First-principles data

## Co$_6$H (R-3, No. 148)
r²SCAN results
volume: 9.4 Å³ per atom

## NaLiMn2O4 (C2/m)
r2SCAN+rVV10 results
volume: 9.9 Å³ per atom

## RbLuS$_2$ (P6$_3$/mmc, No. 194)
r2SCAN+rVV10 results
volume: 25.6 Å³ per atom
experiment: RbLuS2 (R-3m): volume = 26.25 Å³/atom (293 K, diffraction)

## TlLuSe$_2$ (P6$_3$/mmc, No. 194)
r²SCAN results
volume: 28.3 Å³ per atom

## Li$_5$CrMn$_3$As$_4$ (Cm, No. 8)
r²SCAN results
volume: 16.9 Å³ per atom

## Hg$_2$ScBr$_5$ (C2/m, No. 12)
r2SCAN+D4 results
volume: 30.8 Å³ per atom

## divanadium pentoxide (V$_2$O$_5$) (Fdd2, No. 43)
PBEsol results
volume: 21.0 Å³ per atom
experiment: V2O5 (Pmmn): volume = 12.80 Å³/atom (292 K, diffraction)

## LuNi2Al5 (Immm)
PBE results
volume: 16.1 Å³ per atom

## C11b HfPd$_2$
r²SCAN results
volume: 16.8 Å³ per atom

## LiI$_7$O$_{18}$ (P3, No. 143)
r2SCAN+rVV10 results
volume: 14.7 Å³ per atom

## LaIrAl (P4/nmm, No. 129)
PBE results
volume: 21.9 Å³ per atom

## Li$_2$Ni$_3$CuSi$_2$ (P-4m2, No. 115)
r²SCAN results
volume: 10.6 Å³ per atom